## Ag₃MnI₆O₁₈ (No. 2)
PBE+U results
E_form: -0.86 eV per atom

## MoP (P-6m2), -2% biaxial strain in the (0001) plane
revPBE results
mean atomic volume: 14.3 Å3/atom
lab value: unstrained MoP (P-6m2): volume 14.35 Å³/atom (diffraction)

## ScInN₂ (No. 59)
PET-MAD-S 1.6 (machine-learned potential) results
mean atomic volume: 11.9 Å3/atom

## orthorhombic perovskite BaTiO₃
GW (G₀W₀@PBE) results
calculated band gap: 4.02 eV
lab value: BaTiO3 (tetragonal perovskite): band gap 3.2 eV (approximate value)

## Ba₂TiRuO₆ (No. 25), +0.75% shear deformation between [010] and [100]
PBEsol results
DOS within ~0.2 eV of E_F: 0.393 states/eV per atom
spin polarization near E_F: 9.35 %
maximum atom-resolved spin moment: 0.196 μ_B
E_strain: 0.247 meV atom⁻¹
σ_shear: 0.833 GPa

## ReCoNiAl (No. 99)
SevenNet-l3i5 (machine-learned potential) results
lowest ω_opt(Γ) (< 0 if imaginary): 93.06 cm^-1

## NbTi₃O₈ (No. 12), under biaxial strain of -2.4% in the (001) plane
PBEsol results
remark: doubtful
DOS within ~0.4 eV of E_F: 0.331 states/eV per atom

## V4CN3 (P3m1)
LAK results
DOS within ~0.2 eV of E_F: 0.651 states/eV per atom

## BiInSb2Te6 (R3m), at 2 GPa
PBE+D3(BJ) results
mean atomic volume: 30.3 Å3/atom

## InAl₃N₄ (No. 156), under biaxial strain of +2% in the (0001) plane
PBEsol results
lattice parameter a: 3.271 Å
c: 20.67 Å
calculated density: 4.367 g/cc
avg. NN distance r_NN: 1.922 Å
minimum first-shell coordination distance d_min of Al: 1.881 Å
largest Al–ligand distance in the first coordination shell: 1.964 Å

## CuIn₂ (No. 164), at p = 2 GPa
PBEsol results
remark: without LO-TO splitting
highest-frequency Γ mode without LO–TO splitting: 190 cm^-1

## AuBiAsCl (No. 160)
MACE-MPA-0 (machine-learned potential) results
remark: doubtful: it relaxed to a cell whose proportions differ from the given one's by over 8%
E_form: -0.20 eV per atom